Calculated properties

compound & symmetry & system & observed & method & remark & result \\
\hline
α-trilithium nitride & - & - & - & revPBE & - & computed smallest direct gap 1.17 eV \\
zircon-type erbium vanadate & - & - & C33 313 GPa (Brillouin scattering), C44 50.1 GPa (Brillouin scattering), C66 17.7 GPa (Brillouin scattering) & HSE06 & - & elastic stiffness c33 336 GPa; elastic stiffness c44 51.7 GPa; elastic stiffness c66 21.7 GPa \\
A15 vanadium-gallium & Pm3̄n & - & - & r²SCAN+D4 & in its own antiferromagnetic order & net spin moment 0.0 μ_B/atom \\
cubic lanthanum dihydride & - & - & a = 5.666 Å (fluorite, 298 K) & revPBE & - & a 5.693 Å \\
C49 zirconium disilicide & - & - & volume 16.79 Å³/atom (diffraction) & r²SCAN0 & - & atomic volume 16 Å^3/atom \\
rhombohedral elemental antimony & R3̄m & - & Sb (amorphous): band gap 0.1 eV & r²SCAN+D3 & - & computed band gap 0.0 eV \\
cerium dialuminide & Fd3̄m & - & formation enthalpy -0.5182 eV/atom (powder, 300 K, direct isoperibol calorimetry) & r²SCAN & - & E_form -0.5 eV/atom \\
InAlP2 & I-42d & on the r2SCAN structure & Al0.5In0.5P (alloy, F-43m): smallest direct gap 2.69 eV (film, 5 K) & HSE06 with spin-orbit coupling & - & computed band gap 2.3 eV \\
gamma-CuI & F-43m & - & a = 6.051 Å (marshite, sphalerite type, 299 K, X-ray diffraction) & r²SCAN & - & a 6.051 Å \\
ErAu2 & I4/mmm & - & - & PBE+D3 & - & E_form -0.9 eV/atom \\
ScCu2 & I4/mmm & - & - & B3LYP & - & E_form -0.3 eV/atom \\
wurtzite BeO & P63mc & - & shear modulus 161.8 GPa (bromellite, ultrasonic), Young's modulus 345 GPa (ceramic, 99.5% pure), Poisson's ratio 0.26 (hexagonal, ceramic, 99.5% pure), C11 460.6 GPa (wurtzite, 298 K, ultrasonic), C12 126.5 GPa (bromellite, single crystal), C13 88.5 GPa (hexagonal) & B3LYP & - & isotropic modulus of rigidity 169 GPa; isotropic Young's modulus 403 GPa; isotropic transverse contraction ratio 0.196; elastic stiffness c11 460 GPa; elastic stiffness c12 119 GPa; elastic stiffness c13 84.0 GPa \\
Sc₃CrO₆ & R3̄ & - & - & vdW-DF3-opt2 & - & m_spin(Cr) 2.37 μ_B \\
Dy-211 (BaDy₂CuO₅) & - & - & - & HSE06+D3 & - & E_form -3.0 eV/atom \\
wurtzite magnesium telluride & - & - & band gap 3.49 eV (β, wurtzite, direct) & HSE06 & - & computed smallest direct gap 3.29 eV \\
Nb5Si3 & I4/mcm & - & formation enthalpy -516 kJ/mol (give or take 0.025, at 298 K) & PBE0 & - & E_form -0.9 eV/atom \\